Simulation summary

C6H12N4OS (P-1) | HSE06 hybrid DFT | calculated bandgap: 3.64 eV
KSrPTe4 (P21/m) | r²SCAN+rVV10 | calculated bandgap: 0.61 eV
Ca2MgRh2Sn3 (Cm) | HSE06 hybrid DFT | calculated bandgap: 0.00 eV
LiCa2Pd3 (R-3m) | r2SCAN meta-GGA | calculated bandgap: 0.00 eV
RbPuGeTe3 (P21/m) | HSE06 hybrid DFT | calculated bandgap: 1.07 eV
NiRe2O8 (nickel(II) perrhenate) (C2/m) | HSE06 hybrid DFT | calculated bandgap: 4.69 eV
Ti5Sb3S (P63/mcm) | r2SCAN meta-GGA | calculated bandgap: 0.00 eV
Na2MnPuS4 (P2/m) | HSE06 hybrid DFT | calculated bandgap: 1.29 eV
Na2Li3CuO4 (C2/m) | HSE06 hybrid DFT | calculated bandgap: 2.58 eV
Ra2CmTaO6 (Fm-3m) | HSE06 hybrid DFT | calculated bandgap: 4.09 eV
WMoS4 (P-6m2) | GW (G0W0 from r²SCAN) | calculated bandgap: 1.38 eV [expt.: WMoS4 (alloy, P63/mmc): band gap = 1.4 eV (photoluminescence at ambient conditions)]
Rb4SrPu3O12 (Im-3m) | HSE06 hybrid DFT | calculated bandgap: 1.99 eV
Na2Ca3Cl8 (C2/m) | HSE06 hybrid DFT | calculated bandgap: 6.86 eV
CsRbSr2Bi2 (P4mm) | HSE06 hybrid DFT | calculated bandgap: 1.22 eV
Hf8C3N4 (C2/m) | r2SCAN meta-GGA | calculated bandgap: 0.00 eV
KTlTcF6 (P-31c) | HSE06 hybrid DFT | calculated bandgap: 4.31 eV
Ba3Sr3Sb2N2 (P63/mmc) | r²SCAN+rVV10 | calculated bandgap: 0.97 eV
MoO2(TeO3) (P21/c) | HSE06 hybrid DFT | calculated bandgap: 3.91 eV
C28H28Br2N4O10Zn (P-1) | r²SCAN+rVV10 | calculated bandgap: 2.67 eV
Mg3PtO2(BO3)2 (C2/m) | HSE06 hybrid DFT | calculated bandgap: 4.09 eV
KLi2SbS4 (I-42m) | HSE06 hybrid DFT | calculated bandgap: 3.29 eV
HfZr3C4 (Pm-3m) | HSE06 hybrid DFT | calculated bandgap: 0.00 eV
Cd2Cl3F (C2/m) | HSE06 hybrid DFT | calculated bandgap: 4.90 eV
BaGa2As2O7 (R32) | r2SCAN meta-GGA | calculated bandgap: 4.54 eV